DFT results

Task: estimate the DFT-r2SCAN result for Fe$_{5}$Co$_{2}$ [Fmmm].
Answer: N(E) within ~0.2 eV of E$_{F}$ 0.412 states/eV per atom, spin polarization ratio near the Fermi energy -39.05 % and largest local magnetic moment (spin contribution) 2.678 μ_B

Q: What does PET-MAD-S 1.6 (machine-learned potential) give for a sheet of WSeTe?
A: The mean in-plane stiffness (2D Young's modulus) is 80.86 N/m.

Q: What does PBE+D3 give for In2SeS [P-6m2]?
A: The hole eff. mass (directional harmonic avg.) is 0.142 m0, the shear modulus (VRH average) is 15.01 GPa, the aggregate Young's modulus Y (VRH) is 38.64 GPa, the elastic stiffness constant C$_{11}$ is 67.12 GPa and the elastic stiffness constant C$_{12}$ is 22.87 GPa.

Q: What does DFT-r2SCAN give for IrMoO$_{5}$ [Amm2] (+1.6% isotropic strain within the (001) plane)?
A: The N(E) within ~0.2 eV of E$_{F}$ is 0.261 states/eV per atom.

Q: What does DFT-PBEsol give for SrBiO$_{2}$I [Cmcm]?
A: The ε$_{s}$ is 13.6.

Task: estimate the DFT (LDA) result for CdCl2-type cobaltous chloride [R-3m] (-1.5% isotropic strain within the (0001) plane).
Answer: total magnetic moment per atom 1.00 μB per atom

Task: estimate the DFT-r2SCAN result for Mo$_{2}$P$_{3}$F$_{3}$ [Cmmm].
Answer: N(E) within ~0.2 eV of E$_{F}$ 0.391 states/eV per atom

Task: estimate the r2SCAN+rVV10 result for 2H delafossite copper indium oxide (-2.4% isotropic strain within the (0001) plane) (remark: without LO-TO splitting).
Answer: highest optical phonon frequency at Γ 740 1/cm
In experiments on unstrained CuInO2 (3-layer polytype, R-3m), the highest zone-centre phonon is 678 cm⁻¹ (powder, Raman).

Task: estimate the DFT-r2SCAN result for a two-dimensional crystal of ReMoTe$_{4}$ (remark: doubtful: it includes the strain energy of another functional's geometry).
Answer: formation energy -0.16 eV atom⁻¹

Task: estimate the PET-MAD-S 1.6 (machine-learned potential) result for Ta$_{2}$NbN$_{3}$ [P-6].
Answer: formation energy -1.30 eV atom⁻¹

Task: estimate the rSCAN result for Pb$_{3}$Ge$_{7}$C$_{2}$ [Cm] (remark: doubtful: it includes the strain energy of another functional's geometry).
Answer: formation energy 0.59 eV atom⁻¹

Task: estimate the MACE-MPA-0 (machine-learned potential) result for ZrPtSi [Pnma] (+3% biaxial strain in the (001) plane) (remark: without LO-TO splitting).
Answer: highest optical phonon frequency at Γ 317 1/cm

Q: What does DFT-HSE06 give for LiGaSSe [I2$_{1}$2$_{1}$2$_{1}$]?
A: The computed E$_{g}$ (direct) is 3.443 eV.

Q: What does SCAN give for Mn$_{2}$ReCSn [P4/mmm] (+0.5% isotropic strain within the (001) plane)?
A: The N(E) within ~0.2 eV of E$_{F}$ is 0.575 states/eV per atom, the spin polarization ratio near the Fermi energy is -69.64 % and the largest local magnetic moment (spin contribution) is 2.841 μ_B.

Task: estimate the DFT (LDA) result for aluminium(I) iodide [C2/m].
Answer: volume per atom 30.0 Å³/atom

Task: estimate the DFT-PBEsol result for HfNbSi$_{2}$C$_{4}$ [P3m1] (under uniaxial strain of +0.75% in the [0001] direction).
Answer: a 3.260 Å, unit-cell edge length c 21.94 Å, mass per unit volume 6.176 g/cm^3, mean distance to the closest neighbouring atom 1.957 Å, minimum first-shell distance around Hf 2.073 Å and maximum distance from Hf to its first-shell neighbors 2.284 Å

Q: What does DFT-PBE give for Ti$_{4}$Co$_{5}$Ni [P4/mmm] (under uniaxial strain of +2.4% in the [100] direction) (remark: doubtful: the run may have ended in a false, metastable or unconverged electronic or spin state)?
A: The N(E) within ~0.2 eV of E$_{F}$ is 1.206 states/eV per atom, the spin polarization ratio near the Fermi energy is 19.83 %, the largest local magnetic moment (spin contribution) is 0.802 μ_B, the E$_{strain}$ is 5.400 meV atom⁻¹ and the uniaxial normal stress (compression negative) is 0.767 GPa.

Q: What does PET-OMAD-S (machine-learned potential) give for SnGeSi$_{2}$O$_{8}$ [Immm] (P = 12 GPa)?
A: The volume per atom is 8.9 Å³/atom.

Q: What does DFT-PBE give for SiSI2 [C2/m] (+3% uniaxial strain along [010])?
A: The N(E) within ~0.2 eV of E$_{F}$ is 0.501 states/eV per atom.

Q: What does DFT-PBEsol give for Ag$_{3}$Ni$_{2}$In [P-6m2] (-1% isotropic strain within the (0001) plane)?
A: The N(E) within ~0.2 eV of E$_{F}$ is 0.609 states/eV per atom and the average of the two in-plane principal stresses (tension taken as positive) is -2.104 GPa.

Task: estimate the DFT-PBE result for Ca$_{2}$Si$_{3}$C [R32] (under uniaxial strain of -2.4% in the [1-100] direction).
Answer: computed band gap E$_{g}$ 0.00 eV

Q: What does DFT-PBEsol give for BaSr$_{2}$Ti$_{3}$O$_{9}$ [P-3m1] (remark: without LO-TO splitting)?
A: The highest optical phonon frequency at Γ is 796 1/cm.

Q: What does DFT-PBE give for willemite-II trisilicon tetranitride?
A: The volume per atom is 9.8 Å³/atom.
Measurements on Si3N4 (P63/m) find a volume of 10.42 Å³/atom (diffraction).

Task: estimate the GFN1-xTB (tight binding) result for Ti$_{4}$CN$_{3}$ [R-3m] (-0.75% isotropic strain within the (0001) plane).
Answer: volume per atom 9.3 Å³/atom